Calculated properties

## wurtzite AlAs (space group P63mc), fixed GaAs cell
GFN1-xTB (tight binding) results
lowest optical phonon at the zone centre (negative if imaginary): 55.41 cm⁻¹

## GaP, isolated sheet, fixed InP cell
HSEsol results
calculated band gap: 0.0 eV

## monoclinic Au3CuSn4 (space group P2/m), -3% [001] uniaxial strain
r2SCAN results
density of states within about 0.2 eV of the Fermi level: 0.307 states/eV per atom
energy relative to the unstrained cell: 4.301 meV/atom
uniaxial stress, positive in tension: -2.191 GPa

## trigonal In3Al3PSb5 (space group P3m1)
PET-MAD-S 1.6 (machine-learned potential) results
volume: 31 Å³/atom

## monoclinic In4As3Sb (space group Cm), biaxial ε_∥ = +1%, (001) plane
PBEsol results
lattice constant a: 16.41 Å
lattice constant b: 4.421 Å
lattice constant c: 7.538 Å
density: 5.558 g/cm³
mean distance to the nearest neighbour: 2.669 Å
shortest distance from As to its first shell of neighbours: 2.641 Å

## ZrSnSe4, isolated sheet
PBE results
work function: 5.9 eV

## orthorhombic InGa3PAs3 (space group Pmm2), +1.5% [010] uniaxial strain
HSE03 results
calculated smallest direct gap: 0.753 eV

## Ru (space group Fm-3m)
PBE results
density of states within about 0.2 eV of the Fermi level: 1.113 states/eV per atom
mean Fermi velocity: 6.677 10⁵ m/s
shear modulus (Hill average): 188.4 GPa
Young's modulus (Hill average): 469.4 GPa
elastic constant C11: 470.3 GPa
elastic constant C12: 226.0 GPa
measured: Ru (P63/mmc): shear modulus 172.6 GPa, Young's modulus 411.88 GPa

## monoclinic Ga3InP4 (space group Cm)
PBE results
formation energy: -0.4 eV/atom

## MnPtGa (space group F-43m)
r2SCAN results
remark: not the ground state; without LO-TO splitting
highest zone-center phonon frequency: 197 cm-1

## tetragonal HfSiO4 (space group P-421m)
PBE results
lowest optical phonon at the zone centre (negative if imaginary): 92.54 cm⁻¹
mean electronic relative permittivity: 4.313
long-wavelength refractive index (mean over directions): 2.077
birefringence (extraordinary less ordinary index): 0.103
measured: HfSiO4 (phase not stated): electronic permittivity 3.8

## tetragonal Ga5Te3S2 (space group I4/mmm), under 4 GPa
PBE+D3(BJ) results
change in volume: -6.303 %

## MnI2, isolated sheet
PBEsol results
remark: not the ground state
lowest optical phonon at the zone centre (negative if imaginary): 61.33 cm⁻¹

## monoclinic Sr2HfTaO6 (space group C2/m)
PBE results
density of states within about 0.2 eV of the Fermi level: 0.225 states/eV per atom

## monoclinic PtSSe (space group Cm), P3m1 ordered phase
PBE+D3(BJ) results
remark: doubtful
density of states within about 0.4 eV of the Fermi level: 0.188 states/eV per atom

## rhombohedral Bi2Te3 (space group R-3m), biaxial ε_∥ = +2%, (0001) plane
PET-OMAD-S+D3(BJ) (machine-learned potential) results
energy relative to the unstrained cell: 2.842 meV/atom
mean in-plane stress, positive in tension: 0.717 GPa

## tetragonal Sr2Mn2ZnPb3 (space group I4mm)
SevenNet-0 (machine-learned potential) results
bulk modulus: 26 GPa

## cubic Mg2AlTaO6 (space group Fm-3m)
PBE0@PBE results
calculated smallest direct gap: 3.881 eV

## cubic perovskite CsGeBr3
r2SCAN results
density: 4.369 g/cm³
mean distance to the nearest neighbour: 2.995 Å
lattice constant a: 5.531 Å
mean distance from the Ge site to its 6 nearest neighbours: 2.766 Å

## ZrSSe, isolated sheet
WC results
calculated smallest direct gap: 1.185 eV

## orthorhombic TaNbNi6 (space group Pmm2), biaxial ε_∥ = -0.75%, (100) plane
PBE results
calculated band gap: 0.0 eV

## cubic CdNi3O4 (space group Pm-3m), -0.5% [111] uniaxial strain
CHGNet 0.3.0 (machine-learned potential) results
energy relative to the unstrained cell: 0.099 meV/atom
uniaxial stress, positive in tension: -0.605 GPa

## HfSSe (space group P3m1)
r2SCAN results
mean electron effective mass: 0.57 m_e

## orthorhombic WMo2ReS8 (space group Pmm2), -2.4% [010] uniaxial strain
rev-vdW-DF2 results
longest distance from W to its first shell of neighbours: 2.412 Å
mean transverse strain: 0.177 %

## orthorhombic TlGaSeTe (space group Fmmm)
LDA results
volume: 27 Å³/atom

## rhombohedral MgCdS2 (space group R3m), biaxial ε_∥ = -1%, (0001) plane
PBEsol results
lowest optical phonon at the zone centre (negative if imaginary): 56.34 cm⁻¹

## monoclinic HfO2 (space group P21/c), -3% biaxial strain in the (100) plane
PET-OMat-S (machine-learned potential) results
volume: 11 Å³/atom
measured: unstrained HfO2 (P21/c): volume 11.53 Å³/atom (diffraction)

## monoclinic HfPtSe4 (space group C2/m)
r2SCAN+rVV10 results
volume: 24 Å³/atom

## tetragonal Cu3Ni (space group I4/mmm), -1% [100] uniaxial strain
PBEsol results
remark: doubtful: the average over energy may be far from the value at the Fermi level itself, and can even change the other way
density of states within about 0.2 eV of the Fermi level: 0.464 states/eV per atom

## WSiC2 (space group Pmn21)
PBEsol results
density of states within about 0.2 eV of the Fermi level: 0.468 states/eV per atom

## InAlP2 (space group P3m1)
PBE results
shear modulus (Hill average): 37.12 GPa
Young's modulus (Hill average): 94.59 GPa
elastic constant C11: 122.5 GPa
elastic constant C12: 47.86 GPa
elastic constant C13: 35.30 GPa

## tetragonal In5P3As2 (space group I-4m2)
LDA results
shear modulus (Hill average): 31.43 GPa
Young's modulus (Hill average): 81.35 GPa
elastic constant C11: 114.9 GPa
elastic constant C12: 30.68 GPa
elastic constant C13: 52.14 GPa
elastic constant C33: 93.06 GPa